YbOs2Si2 (I4/mmm): calculated and measured properties

Lattice constant c. Calculations give 9.559 Å with r²SCAN. Measurements give 9.616 Å.

Lattice constant a. Calculations give 4.181 Å with r²SCAN. Measurements give 4.115 Å.